First-principles data

compound  space group  system  method  remark  result  measured
SnMoSeTe$_3$  #187  -  r2SCAN+rVV10  -  D(E) averaged from about 0.4 eV below to about 0.4 eV above E$_F$ 0.301 states/eV per atom  -
Ti$_2$S$_2$TeSe  #26  -  SCAN+rVV10  -  D(E) averaged from about 0.4 eV below to about 0.4 eV above E$_F$ 0.330 states/eV per atom  -
beta-GaSe  -  +1% [0001] uniaxial strain  rev-vdW-DF2  -  V/N 25.2 Å3/atom  unstrained GaSe (P63/mmc): volume = 24.13 Å³/atom (diffraction)
TaNi$_3$Si$_5$  #44  -  r2SCAN  -  E$_f$ -0.31 eV atom⁻¹  -
Mn3NiS6  R-3  -  PET-OMat-S (machine-learned potential)  without LO-TO splitting  top zone-centre optical mode 334 1/cm  -
Pb$_3$CaO$_4$  #65  -  MACE-MPA-0 (machine-learned potential)  -  G$_H$ 40.24 GPa; VRH-averaged elastic modulus E 105.6 GPa; Poisson's ratio (Hill) 0.312; longitudinal acoustic velocity (polycrystalline average) 4.128 km s⁻¹; transverse wave speed c$_T$ in a polycrystalline solid 2.158 km s⁻¹; θ$_D$ from the mean sound velocity 277.2 K  -
Ni$_2$Fe$_2$Co$_2$Pd  #8  ordered R3m structure with 0% unlike-atom pairs  PBEsol  -  D(E) averaged from about 0.4 eV below to about 0.4 eV above E$_F$ 1.136 states/eV per atom; spin polarisation in the vicinity of the Fermi level -50.20 %; largest on-site spin moment 2.657 μB; E − E(Pm order, 46% unlike pairs) 0.832 meV/atom  -
AgC$_2$N$_3$  #62  +1.2% biaxial strain parallel to (100)  HSE06  -  calculated VBM–CBM gap 4.83 eV  -
C$_2$H$_4$N$_2$Se$_2$  #14  under 1 GPa  HSE06+D3  -  calculated direct gap E$_g$,dir 2.707 eV  -
WMoSSe3  Pm  -0.8% uniaxial strain along [010]  LDA  -  calculated VBM–CBM gap 0.87 eV  -
Na3AlF6  I4/mmm  -  TASK  -  electron effective mass 0.68 m0  -
V$_4$CrCo$_3$  #123  -  PET-OMat-S (machine-learned potential)  -  bulk modulus B$_0$ 198 GPa  -
LaZnGeI  R-3m  +2.4% biaxial strain in the (0001) plane  HSE06+D3  -  V/N 30.5 Å3/atom  -
Pb$_2$GaO$_3$Br  #129  under 9 GPa  PBEsol  -  calculated VBM–CBM gap 1.43 eV  -
LaCoGa2  Cmcm  -  PBEsol  -  D(E) averaged from about 0.2 eV below to about 0.2 eV above E$_F$ 0.963 states/eV per atom  -
HfTaV2O6  R3  at 20 GPa  HSE06  -  largest on-site spin moment 2.400 μB  -